Computed values

According to PBE+D3(BJ), the point defect As_Se (site 1 of 4) in a sheet of Ge1 S2 Se4 Sn2 (dopant: As, 25%) (remark: doubtful) has a vacuum work function of 4.56 eV.

According to LDA, Hf1 O4 Zr1 (space group P21/c) has a mean atomic volume of 12.3 Å^3/atom.

According to PBEsol, the point defect Ti_Sc in Al1 O3 Sc1 (space group R3c) (1 of 8 replaced) has a theoretical largest energy gap near the Fermi level of 3.781 eV and a theoretical HOMO-LUMO energy gap ΔEHL of 0.000 eV.

According to r²SCAN, the point defect Sb_Ti in Hf1 O8 Ti1 Zr2 (space group I-4) (1 of 4 replaced) has a net spin magnetization integrated over the cell of 0.999 Bohr magnetons and a maximum local spin moment of 0.253 Bohr magnetons.

According to PET-OMAD-S (machine-learned potential), the neutral point defect Vac_C in C1 N3 Ti4 (space group Cmmm) (32-atom cell, μi = μi(pure element)) has a defect formation enthalpy ΔHf of 1.23 eV.

At the WC level, the Mo1 N1 W1(110) surface (space group I41md) (7.5 Å thick) shows a N(E) within ~0.2 eV of EF of 0.583 states/eV per atom.

At the PBEsol level, the (11-20) surface of WMoN2 (space group P3m1) (4.4 Å film) shows an average distance from each atom to its closest neighbor of 1.954 angstrom, an extent of the slab's atomic coordinates along the surface normal of 3.161 angstrom and a minimum interatomic distance of 1.909 angstrom.

At the HSE06@PBE level, an isolated sheet of bismuthinite (Bi2S3) (space group Pnma) (2 monolayers) shows a theoretical band-gap energy of 1.96 eV. Experiment gives bulk Bi2S3 (Pnma) a band gap of 1.33 eV.

According to PBEsol, the L10 NiCu(110) surface (7.0 Å thick) has a surface energy γ of 2.28 J/m².

According to PBE+D3(BJ), an isolated sheet of Hf2 S1 Se3 (space group Cm) (1L) has an ionisation energy of 5.58 eV.

At the PBEsol level, monoclinic InGaO3 (space group C2/m) shows a mean atomic volume of 12.4 Å^3/atom. Experimentally, InGaO3 (P63/mmc) has a volume of 11.42 Å³/atom (diffraction).

At the PBEsol level, the point defect Mn_Na in Mo1 Na2 O4 (space group I41/amd) (1 of 8 replaced) shows a net spin magnetization integrated over the cell of 4 Bohr magnetons and a maximum local spin moment of 3.821 Bohr magnetons.